Calculations on Ni4Au3In3 (space group P2/m, no. 10) with hybrid DFT (HSE06) (remark: doubtful: it includes the strain energy of another functional's geometry) yield a ΔH_f of -0.08 eV per atom.
With DFT (PBEsol), we obtain for CoB (space group Pnma, no. 62) (+0.75% biaxial strain parallel to (100)) an average volume per atom of 7.6 Å^3/atom. As measured, unstrained CoB (Pnma) has a volume of 7.86 Å³/atom (diffraction).
With hybrid DFT (HSE06), we obtain for Nb3MnSi2Sn2 (space group P-6m2, no. 187) a ΔH_f of -0.14 eV per atom.
With DFT (LDA), we obtain for Mn2CoPb (space group F-43m, no. 216) (in the unit cell of Mn2CoGe) (remark: doubtful) a calculated bandgap of 0.00 eV.
With BKS (force field), we obtain for moganite (SiO2) (space group C2/c, no. 15) (under +1.5% shear between [010] and [001]) (remark: doubtful: this method may have relaxed the cell to another structure than the given one) a strain energy E_s of 0.207 meV atom⁻¹ and a shearing stress (τ) of 0.365 GPa.
With DFT (LDA), we obtain for NaCdBr3 (space group R-3) an electron band mass of 0.27 m_e.
With SevenNet-l3i5 (machine-learned potential), we obtain for Y2Se3 (space group R-3, no. 148) a ΔH_f of -1.88 eV per atom.
With DFT (r2SCAN), we obtain for ordered Mo0.5W0.5Se3 (space group P4mm, no. 99) an average volume per atom of 34.8 Å^3/atom.
With DFT (r2SCAN), we obtain for NbW2Se4Te2 (space group P3m1) a calculated bandgap of 0.00 eV.
Calculations on W2ReSSe5 (space group Cm, no. 8) with r²SCAN+D3(BJ) yield an average volume per atom of 19.9 Å^3/atom.
With DFT (r2SCAN), we obtain for LiCa2AgP2 (space group P-6m2, no. 187) a directional harmonic mean hole mass ⟨1/m_h*⟩⁻¹ of 0.165 m_e, a G_Hill of 40.34 GPa, a Young's modulus (Voigt–Reuss–Hill average) of 99.20 GPa, an elastic constant C11 of 140.3 GPa and an elastic constant C12 of 51.27 GPa.
Calculations on C14H10N4S4 (space group P-1, no. 2) (at 1 GPa) with rVV10 yield a density of states within about 0.4 eV of the Fermi energy of 0.149 states/eV per atom.
With DFT (r2SCAN), we obtain for Zr6NiBi2 (space group P-62m) a ΔH_f of -0.45 eV per atom.
With OFR2, we obtain for CrIr2Ni9 (space group P4/mmm, no. 123) (in the unit cell of CrFe2Ni9) a calculated bandgap of 0.00 eV.
With MACE-MPA-0 (machine-learned potential), we obtain for PbZnSe2 (space group Pmc21, no. 26) a ΔH_f of -0.55 eV per atom.
With DFT (PBEsol), we obtain for K4HClBr2 (space group P2/m) (remark: doubtful) a directional harmonic mean hole mass ⟨1/m_h*⟩⁻¹ of 4.781 m_e.